When HgZn3S3Te [Cm] (+1.5% uniaxial strain along [001]) is calculated with r²SCAN, the computed band gap is 0.36 eV. Measurements on AlGaO3 (alloy, R-3c) find a band gap of 6.45 eV (film, XPS energy-loss onset). When AlGaO3 [Cm] (+0.75% isotropic strain within the (001) plane) is calculated with PBE0@PBE, the computed smallest direct gap is 5.758 eV.